DFT results

Formula	Symmetry	System	Theory	Remark	Result	experiment
Ti4Mo2Si5	C2/c	-	vdW-DF-C09	-	DOS near EF (about ±0.4 eV) 0.509 states/eV per atom	-
SrMoNiP2	I-4m2	neutral P vacancy, 25-atom cell	rev-vdW-DF2	-	DOS near EF (about ±0.4 eV) 0.626 states/eV per atom	-
CoPt3	Pm-3m	-	HISS	-	DOS near EF (about ±0.4 eV) 0.483 states/eV per atom; spin polarization P close to the Fermi level -6.45 %; highest spin magnetic moment among all atomic sites 2.546 μB	ordered moment = 1.64 μB (for Co, polarized neutron diffraction)
orthorhombic SrMgCu10 intermetallic	Pmmm	neutral Cu-site vacancy (site 4 of 5), supercell of 24 atoms	PBEsol	-	DOS near EF (about ±0.4 eV) 0.345 states/eV per atom	-
monoclinic titanium chromium nitride (Ti5CrN6)	C2/m	Ti-site Hf (site 3 of 3), substituted fraction x = 1/15	MS-B86bl	not the ground state	DOS near EF (about ±0.4 eV) 0.377 states/eV per atom; spin polarization P close to the Fermi level -0.37 %; net spin magnetisation per cell 7.469 μB; highest spin magnetic moment among all atomic sites 2.384 μB	-
alpha-Ti3C2Si	-	-	HSE06	-	DOS near EF (about ±0.4 eV) 0.248 states/eV per atom	-
Co17Sb	C2/m	middle pair	PBEsol	-	DOS near EF (about ±0.4 eV) 0.979 states/eV per atom; spin polarization P close to the Fermi level -45.11 %; net spin magnetisation per cell 50.27 μB; highest spin magnetic moment among all atomic sites 1.643 μB; pairwise interaction energy ΔE_int (positive = repulsive) -0.036 eV	-
IrAgAuZn6	Cm	-	LDA	-	DOS near EF (about ±0.4 eV) 0.257 states/eV per atom	-